* LuAl3O6 (R3): r2SCAN meta-GGA mean atomic volume 9.5 Å³/atom
* Bi2Cu3Te3I3 (P31m): r2SCAN+D4 mean atomic volume 32.0 Å³/atom
* AuIn3Bi (P4/nmm): r2SCAN meta-GGA mean atomic volume 27.0 Å³/atom
* perovskite sodium magnesium fluoride (Pnma): r2SCAN+rVV10 mean atomic volume 10.9 Å³/atom [experiment: volume = 11.20 Å³/atom (175 K, diffraction)]
* titanium orthosilicate (P6_3mc): r2SCAN meta-GGA mean atomic volume 20.5 Å³/atom
* potassium hexafluoronickelate(IV) (Fm-3m): r2SCAN+U mean atomic volume 14.4 Å³/atom
* Li2CoFe3O6 (C2): r2SCAN+U mean atomic volume 9.2 Å³/atom
* KIrTlH7 (Cm): r2SCAN meta-GGA mean atomic volume 14.5 Å³/atom